First-principles data

Crystal & Space group & Case & expt. & Functional & Remark & Result \\
\hline
Al$_2$B$_2$Fe & P4/mbm & germanium dopant on an aluminum site (Ge$_{\mathrm{Al}}$), site fraction 1/16 & - & GGA-PBEsol & - & N(E) within ~0.4 eV of E$_F$ 0.375 states/eV per atom; spin polarization around the Fermi energy 0.12 %; largest single-site spin moment (m$_{max}$) 0.287 Bohr magnetons \\
Ni$_2$SnZr & Fm-3m & - & - & PBEsol+DMFT & - & largest screened d-shell local moment in the paramagnetic phase 0.062 Bohr magnetons; maximum instantaneous local moment of a d shell 0.973 Bohr magnetons; quasiparticle mass enhancement factor m*/m$_b$ 1.233 \\
MoTa$_3$W$_2$ & Pm & neutral vacant tantalum site (Va$_{\mathrm{Ta}}$) (next to 5 Ta and 3 W), 36-atom supercell, elemental reference states & - & r²SCAN & - & defect formation enthalpy ΔH$_f$ 3.76 eV \\
Cd$_2$Se$_3$Zn & Cmc2$_1$ & - & Cd2Se3Zn (alloy, P63mc): band gap 1.99 eV (295 K, photoluminescence) & HSE & - & calculated E$_g$ (direct) 1.733 eV \\
ordered PtSSe$_{0.6}$Te$_{0.4}$ & P3m1 & neutral antisite selenium on the tellurium sublattice (Se$_{\mathrm{Te}}$) (site 2 of 2), 45-atom supercell, elemental reference states & - & HSE06+D3(BJ) & doubtful: it includes the strain energy of another functional's geometry & defect formation enthalpy ΔH$_f$ -0.10 eV \\
rutile-type O$_2$Ru & - & phosphorus dopant on a ruthenium site (P$_{\mathrm{Ru}}$), x_P = 6.25% & - & HSE & - & N(E) within ~0.4 eV of E$_F$ 0.220 states/eV per atom \\
CuGaIrPd & F-43m & - & - & BEEF-vdW & - & N(E) within ~0.2 eV of E$_F$ 0.345 states/eV per atom; average v$_F$ 5.741 10⁵ m/s \\
delta-NTi & - & palladium dopant on a titanium site (Pd$_{\mathrm{Ti}}$), x_Pd = 6.25% & - & GGA-PBEsol & - & N(E) within ~0.4 eV of E$_F$ 0.470 states/eV per atom \\
CoF$_2$O$_6$S$_2$ & P-3 & sheet, 2 ML & - & r²SCAN+rVV10 & - & ionisation energy 6.43 eV \\
Fe$_2$Ge$_3$Mn$_3$ & P6$_3$/mcm & - & - & GGA-PBEsol & - & N(E) within ~0.4 eV of E$_F$ 0.789 states/eV per atom; spin polarization around the Fermi energy -45.71 %; largest single-site spin moment (m$_{max}$) 2.895 Bohr magnetons \\
(110) Pd$_4$RuSc$_5$ surface & P4/mmm & d$_{slab}$ = 9.1 Å & - & HSE & doubtful: it includes the strain energy of another functional's geometry & γ$_{surf}$ 1.46 J/m2 \\
ordered Hf$_{0.5}$Ti$_{0.5}$Se$_2$ & Imma & - & - & r²SCAN & - & enthalpy of formation -1.40 eV atom⁻¹ \\
(110) CGeSi$_2$ surface & Fmm2 & d$_{slab}$ = 6.5 Å & - & r²SCAN & - & electron affinity (EA) 4.66 eV \\
(11-20) C$_2$Nb$_3$P$_2$Ti surface & P3m1 & d$_{slab}$ = 6.5 Å & - & HSE & - & calculated band-gap energy 0.00 eV \\
Cu$_2$ErSi$_2$ & I4/mmm & - & - & GGA-PBEsol & - & enthalpy of formation -0.61 eV atom⁻¹ \\
BaIn$_3$Mg & I-4m2 & - & - & GGA-PBEsol & - & bulk modulus B 40 GPa \\
ordered In$_{0.75}$Ga$_{0.25}$P$_{0.75}$Sb$_{0.25}$ & Amm2 & neutral interstitial gallium (Ga$_{\mathrm{i}}$), 32-atom supercell, elemental reference states & - & LDA & doubtful: it includes the strain energy of another functional's geometry & defect formation enthalpy ΔH$_f$ 1.83 eV \\
ordered Mg$_{0.5}$Cd$_{0.5}$S & P-4m2 & - & - & HISS & - & calculated band-gap energy 3.50 eV \\
Al$_5$CuRu$_4$ & P4/m & - & - & GGA-PBEsol & - & calculated band-gap energy 0.00 eV \\
thortveitite (Sc2Si2O7) & C2/m & Zn substituting for Sc, 1 in 6 & - & r²SCAN+rVV10 & - & calculated largest eigenvalue gap in the neighborhood of the Fermi level 4.880 eV; calculated HOMO-LUMO gap 0.000 eV \\
(001) La$_2$Mg surface & Cmcm & d$_{slab}$ = 11.4 Å & - & SCAN+rVV10 & doubtful: it includes the strain energy of another functional's geometry & γ$_{surf}$ 0.88 J/m2 \\
CoCr$_2$O$_4$ & I4$_1$/amd & copper dopant on a cobalt site (Cu$_{\mathrm{Co}}$), site fraction 1/4 & - & GGA-PBEsol & - & ΔE$_{sub}$ 0.07 eV \\
(100) Cr$_8$V surface & I4/mmm & d$_{slab}$ = 12.7 Å & - & r²SCAN & doubtful: a missing or small moment may come from starting with too little spin, or none & N(E) within ~0.2 eV of E$_F$ 0.904 states/eV per atom \\
AlIn$_6$P$_6$Sb & R3m & neutral vacant phosphorus site (Va$_{\mathrm{P}}$) (site 3 of 6), 42-atom supercell, elemental reference states & - & r²SCAN & doubtful & defect formation enthalpy ΔH$_f$ 2.40 eV \\